According to a learned potential, on a structure that the potential relaxed and DFT didn't, NaRhGeO4 [P-6] has a MLIP-relaxed volume (no DFT relaxation) of 9.91 A^3/atom, a ΔE_f with both energy and relaxation from an ML potential instead of DFT of -1.631 eV per atom and a ML-potential decomposition energy (negative if stable, structure relaxed by the potential and not by DFT) of 24 meV per atom.

At the a learned potential, on a structure that the potential relaxed and DFT didn't level, C6H4Cl [P-1, triclinic] shows a MLIP-relaxed volume (no DFT relaxation) of 10.58 A^3/atom, a ΔE_f with both energy and relaxation from an ML potential instead of DFT of 0.052 eV per atom and a ML-potential decomposition energy (negative if stable, structure relaxed by the potential and not by DFT) of 253 meV per atom. Measurements on C6H4Cl (P-1) find a volume of 10.75 Å³/atom (125 K, diffraction).

According to a learned potential, on a structure that the potential relaxed and DFT didn't, KLi6AsS2 [Immm, orthorhombic] has a MLIP-relaxed volume (no DFT relaxation) of 18.77 A^3/atom, a ΔE_f with both energy and relaxation from an ML potential instead of DFT of -1.145 eV per atom and a ML-potential decomposition energy (negative if stable, structure relaxed by the potential and not by DFT) of 86 meV per atom.

At the a learned potential, on a structure that the potential relaxed and DFT didn't level, Cu4SiAs2P6 [P-1, triclinic] shows a MLIP-relaxed volume (no DFT relaxation) of 16.94 A^3/atom, a ΔE_f with both energy and relaxation from an ML potential instead of DFT of -0.118 eV per atom and a ML-potential decomposition energy (negative if stable, structure relaxed by the potential and not by DFT) of 23 meV per atom.

According to a learned potential, on a structure that the potential relaxed and DFT didn't, Sm2VRh3Si4 [C222] has a MLIP-relaxed volume (no DFT relaxation) of 16.63 A^3/atom, a ΔE_f with both energy and relaxation from an ML potential instead of DFT of -0.943 eV per atom and a ML-potential decomposition energy (negative if stable, structure relaxed by the potential and not by DFT) of 52 meV per atom.

According to a learned potential, on a structure that the potential relaxed and DFT didn't, V3SnGeSe2 [R-3m, rhombohedral] has a MLIP-relaxed volume (no DFT relaxation) of 17.40 A^3/atom, a ΔE_f with both energy and relaxation from an ML potential instead of DFT of -0.425 eV per atom and a ML-potential decomposition energy (negative if stable, structure relaxed by the potential and not by DFT) of 172 meV per atom.

According to a learned potential, on a structure that the potential relaxed and DFT didn't, ZnNH [C2, monoclinic] has a MLIP-relaxed volume (no DFT relaxation) of 10.45 A^3/atom, a ΔE_f with both energy and relaxation from an ML potential instead of DFT of -0.110 eV per atom and a ML-potential decomposition energy (negative if stable, structure relaxed by the potential and not by DFT) of 39 meV per atom.

According to a learned potential, on a structure that the potential relaxed and DFT didn't, Be5B2F16 [P-4, tetragonal] has a MLIP-relaxed volume (no DFT relaxation) of 19.09 A^3/atom, a ΔE_f with both energy and relaxation from an ML potential instead of DFT of -3.348 eV per atom and a ML-potential decomposition energy (negative if stable, structure relaxed by the potential and not by DFT) of 31 meV per atom.

At the a learned potential, on a structure that the potential relaxed and DFT didn't level, KBaRuO4 [P4/nmm, tetragonal] shows a MLIP-relaxed volume (no DFT relaxation) of 14.67 A^3/atom, a ΔE_f with both energy and relaxation from an ML potential instead of DFT of -1.837 eV per atom and a ML-potential decomposition energy (negative if stable, structure relaxed by the potential and not by DFT) of 30 meV per atom.

According to a learned potential, on a structure that the potential relaxed and DFT didn't, Bi3CrO6 [Pc, monoclinic] has a MLIP-relaxed volume (no DFT relaxation) of 15.05 A^3/atom, a ΔE_f with both energy and relaxation from an ML potential instead of DFT of -1.414 eV per atom and a ML-potential decomposition energy (negative if stable, structure relaxed by the potential and not by DFT) of 53 meV per atom.

According to a learned potential, on a structure that the potential relaxed and DFT didn't, Cs2CrO3 [Cmcm, orthorhombic] has a MLIP-relaxed volume (no DFT relaxation) of 18.68 A^3/atom, a ΔE_f with both energy and relaxation from an ML potential instead of DFT of -1.904 eV per atom and a ML-potential decomposition energy (negative if stable, structure relaxed by the potential and not by DFT) of 85 meV per atom.

According to a learned potential, on a structure that the potential relaxed and DFT didn't, PtAl3 [Cmcm] has a MLIP-relaxed volume (no DFT relaxation) of 16.15 A^3/atom and a ML-potential decomposition energy (negative if stable, structure relaxed by the potential and not by DFT) of 48 meV per atom.

According to a learned potential, on a structure that the potential relaxed and DFT didn't, Li4SiO4 [R3m, rhombohedral] has a MLIP-relaxed volume (no DFT relaxation) of 8.74 A^3/atom, a ΔE_f with both energy and relaxation from an ML potential instead of DFT of -2.494 eV per atom and a ML-potential decomposition energy (negative if stable, structure relaxed by the potential and not by DFT) of 187 meV per atom. When Li4SiO4 (P21/m) is measured, the formation enthalpy is -543.2 kcal/mol (single crystal, 298 K).

At the a learned potential, on a structure that the potential relaxed and DFT didn't level, LiCoGe [P63/mmc] shows a MLIP-relaxed volume (no DFT relaxation) of 12.30 A^3/atom, a ΔE_f with both energy and relaxation from an ML potential instead of DFT of -0.210 eV per atom and a ML-potential decomposition energy (negative if stable, structure relaxed by the potential and not by DFT) of 79 meV per atom.

According to a learned potential, on a structure that the potential relaxed and DFT didn't, TlPdTa2O8 [Immm, orthorhombic] has a MLIP-relaxed volume (no DFT relaxation) of 12.26 A^3/atom, a ΔE_f with both energy and relaxation from an ML potential instead of DFT of -1.993 eV per atom and a ML-potential decomposition energy (negative if stable, structure relaxed by the potential and not by DFT) of 114 meV per atom.

At the a learned potential, on a structure that the potential relaxed and DFT didn't level, Gd3TiO6 [Cmc21, orthorhombic] shows a MLIP-relaxed volume (no DFT relaxation) of 13.79 A^3/atom, a ΔE_f with both energy and relaxation from an ML potential instead of DFT of -3.582 eV per atom and a ML-potential decomposition energy (negative if stable, structure relaxed by the potential and not by DFT) of 81 meV per atom.